Calculated properties

PBEsol predicts that cubic Ca<sub>2</sub>Pd<sub>6</sub>B (space group #225) has a mean density of states in a window of roughly ±0.2 eV centred on E<sub>F</sub> of 0.202 states/eV per atom, a G<sub>H</sub> of 53.06 GPa, a polycrystalline Young's modulus (Hill) of 140.5 GPa, an elastic tensor component C<sub>11</sub> of 191.2 GPa, an elastic tensor component C<sub>12</sub> of 104.3 GPa and an elastic tensor component C<sub>44</sub> of 60.64 GPa. r2SCAN gives full-Heusler VCo<sub>2</sub>Ga a mean density of states in a window of roughly ±0.4 eV centred on E<sub>F</sub> of 0.351 states/eV per atom, a spin polarization near E<sub>F</sub> of 81.10 % and a maximum local spin moment of 1.081 μB. PBEsol gives rhombohedral BeCu<sub>4</sub>S<sub>5</sub> (space group #160) (biaxial ε<sub>∥</sub> = -1%, (11-20) plane) a mean density of states in a window of roughly ±0.2 eV centred on E<sub>F</sub> of 0.626 states/eV per atom, an E<sub>strained</sub> − E<sub>unstrained</sub> of 1.524 meV/atom and a mean biaxial stress (tension positive) of -1.313 GPa. HISS+SOC gives orthorhombic NbV<sub>2</sub>Sb (space group #40) an atomic volume of 15.8 Å³/atom. HSE06 predicts that tetragonal Pd<sub>2</sub>CuGa (space group #123) (biaxial ε<sub>∥</sub> = -1.6%, (001) plane) has a mean density of states in a window of roughly ±0.2 eV centred on E<sub>F</sub> of 0.152 states/eV per atom, an E<sub>strained</sub> − E<sub>unstrained</sub> of 4.405 meV/atom and a mean biaxial stress (tension positive) of -3.102 GPa. r2SCAN predicts that tetragonal Cd<sub>7</sub>STe<sub>6</sub> (space group #119) has an atomic volume of 33.7 Å³/atom. r2SCAN gives WFeIr2 (space group P4/mmm) (on the lattice of NbFeIr2) (remark: doubtful) a compression modulus of 263 GPa. HSE06 predicts that L12 PdCu<sub>3</sub> has a G<sub>H</sub> of 41.36 GPa, a polycrystalline Young's modulus (Hill) of 113.0 GPa, an elastic tensor component C<sub>11</sub> of 163.9 GPa, an elastic tensor component C<sub>12</sub> of 128.3 GPa, an elastic tensor component C<sub>44</sub> of 71.99 GPa and a VRH Poisson's ratio of 0.366. LDA predicts that tetragonal Mn<sub>2</sub>Ag (space group #139) (remark: not the ground state) has a net spin moment of 2.29 μB/atom. r2SCAN predicts that hexagonal Ba<sub>4</sub>Pt<sub>2</sub>AuZn (space group #187) (biaxial ε<sub>∥</sub> = +1.6%, (11-20) plane) has a strain component in the direction normal to (11-20) of -1.259 %. r²SCAN0 predicts that CaTa2O6 (space group P4/mmm) (on the lattice of SrTa2O6) has a calculated smallest direct gap of 5.295 eV. When Sc2O3 (Ia-3) at ambient pressure is measured, the optical gap is 5.65 eV (polycrystal, Tauc analysis of the UV absorption edge). HSE12s predicts that B-type scandium(III) oxide (pressurized to 1.5 GPa) has a calculated band gap E<sub>g</sub> of 5.65 eV. LDA predicts that NiO2 (space group P42/mnm) (remark: doubtful: it includes the strain energy of another functional's geometry) has a relative energy vs. the P-3m1 polymorph of 64.95 meV/atom. WC gives cubic RbPbRhF<sub>6</sub> (space group #216) (pressurized to 6 GPa) a calculated band gap E<sub>g</sub> of 1.90 eV. LDA predicts that monoclinic HgPbMn<sub>2</sub>Te<sub>4</sub> (space group #12) (in the HgPbZn<sub>2</sub>Te<sub>4</sub> lattice) has a net spin moment of 1.09 μB/atom. SevenNet-0 (machine-learned potential) gives orthorhombic TiRuSb<sub>2</sub>O<sub>8</sub> (space group #38) an atomic volume of 13.1 Å³/atom. r2SCAN predicts that Ca3HfCrO7 (space group I4mm) has a mean density of states in a window of roughly ±0.4 eV centred on E<sub>F</sub> of 0.243 states/eV per atom, a spin polarization near E<sub>F</sub> of 99.66 % and a maximum local spin moment of 1.995 μB. r2SCAN gives Au2In2Bi (space group P-3m1) an atomic volume of 25.2 Å³/atom. PBEsol+D3(BJ) gives monoclinic CsBiH (space group #12) (remark: doubtful: it includes the strain energy of another functional's geometry) a formation energy from the elements of -0.16 eV per atom. TASK predicts that cubic Rb<sub>2</sub>AuNiF<sub>6</sub> (space group #225) has a net spin moment of 0.10 μB/atom. HSE12s predicts that tetragonal Mn<sub>5</sub>Ir<sub>4</sub> (space group #139) (pressurized to 3 GPa) (remark: not the ground state) has a mean density of states in a window of roughly ±0.2 eV centred on E<sub>F</sub> of 0.566 states/eV per atom, a spin polarization near E<sub>F</sub> of 15.12 % and a maximum local spin moment of 4.431 μB. r2SCAN gives Ga6AsP5 (space group R3) a conduction-band effective mass of 0.18 mₑ. rev-vdW-DF2 predicts that Hf3PtS6Se2 (space group P3m1) has an atomic volume of 22.4 Å³/atom. OFR2 gives monoclinic Al<sub>2</sub>Cr<sub>2</sub>C<sub>3</sub> (space group #12) an atomic volume of 10.4 Å³/atom. GW (G0W0@PBEsol) gives Mg2PbZnTe4 (space group Pm) (+0.5% uniaxial strain along [100]) a strong optical absorption onset E<sub>onset</sub> at 10 μm⁻¹ of 2.543 eV, an optical reflectivity at a wavelength of 589 nm of 27.02 %, a refractive index at a wavelength of 589 nm of 3.165, an extinction coefficient κ (λ = 589 nm) of 0.006, a refractive index at a wavelength of 193 nm of 1.727 and an extinction coefficient κ (λ = 193 nm) of 2.154. HSE06+D3 predicts that triclinic C<sub>16</sub>H<sub>10</sub>ZnN<sub>4</sub>O<sub>2</sub> (space group #2) has a calculated smallest direct gap of 3.501 eV and an orientationally averaged effective hole mass (harmonic average) of 2.592 mₑ. PBEsol+DMFT predicts that rhombohedral RhCo<sub>3</sub>Ag (space group #160) has a calculated band gap E<sub>g</sub> of 0.00 eV. r²SCAN+D3(BJ)-ATM gives monoclinic C<sub>7</sub>H<sub>5</sub>P (space group #7) (remark: doubtful) an orientationally averaged effective hole mass (harmonic average) of 2.657 mₑ. HLE17 gives AlBNSb (space group P3m1) a calculated band gap E<sub>g</sub> of 0.00 eV. r²SCAN+D3(BJ) gives trigonal Hf<sub>2</sub>S<sub>3</sub>Te (space group #156) (in the Pt<sub>2</sub>S<sub>3</sub>Te lattice) a compression modulus of 109 GPa. r²SCAN+D3(BJ) predicts that HfZr3STe7 (space group P3m1) (at 6 GPa) has a volume change of -13.42 %. PBEsol gives WRhNi2 (space group P4/mmm) (on the lattice of TaRhNi2) an isotropic aggregate V<sub>S</sub> of 2.583 km/s and an elastic-constant Debye temperature T<sub>D</sub> of 369.9 K.